DFT results

Ge₂SSe in No. 26 by HSE06 => calculated band-gap energy 1.51 eV; vs measured: Ge2SSe (alloy, Pnma): band gap 1.38 eV (polarised absorption and photoreflectance)
PbCdTe₂ (lead cadmium telluride) in No. 187 by HSE06 => calculated band-gap energy 0.00 eV
Ga₂Al₂N₃As in No. 156, +2% strain applied along the [11-20] axis by PBE+D4 => calculated band-gap energy 0.00 eV
MnCd₃SeTe₃ in No. 38, 4 GPa by vdW-DF-cx => calculated band-gap energy 0.54 eV
clinoenstatite (magnesium metasilicate), +1.6% (010) biaxial strain by r2SCAN => calculated band-gap energy 5.52 eV; vs measured: unstrained MgSiO3 (enstatite, Pbca): band gap 8.8 eV (300 K, normal-incidence specular reflectance)
Hf2TiS3Se3 in P3m1, +2.4% biaxial strain in the (0001) plane, other dimensions held by PBE+D3(BJ) => calculated band-gap energy 0.23 eV
SiGe in No. 156, -1% strain applied along the [0001] axis by r2SCAN => calculated band-gap energy 0.68 eV; vs measured: Si0.5Ge0.5 (alloy, amorphous): optical gap 1.43 eV (film, hydrogenated a-Si,Ge:H, about 50 at.% Ge, magnetron sputtered, Tauc plot)
molybdenum (Mo) in No. 225 by MS2 => calculated band-gap energy 0.00 eV; vs measured: Mo (Im-3m): band gap 0 eV (a metal, no gap)
IrGa intermetallic in No. 221, at the lattice parameters of CoGa by LDA => calculated band-gap energy 0.00 eV
MgTi₄O₈ (magnesium titanium oxide) in No. 166, +0.8% (0001) biaxial strain by GFN1-xTB (tight binding) => calculated band-gap energy 0.00 eV
Ba₂PbTiO₆ (barium lead titanium oxide) in No. 225, 5 GPa by revPBE => calculated band-gap energy 1.83 eV
RbLiMgF₄ (rubidium lithium magnesium fluoride) in No. 123 by PBEsol => calculated band-gap energy 5.53 eV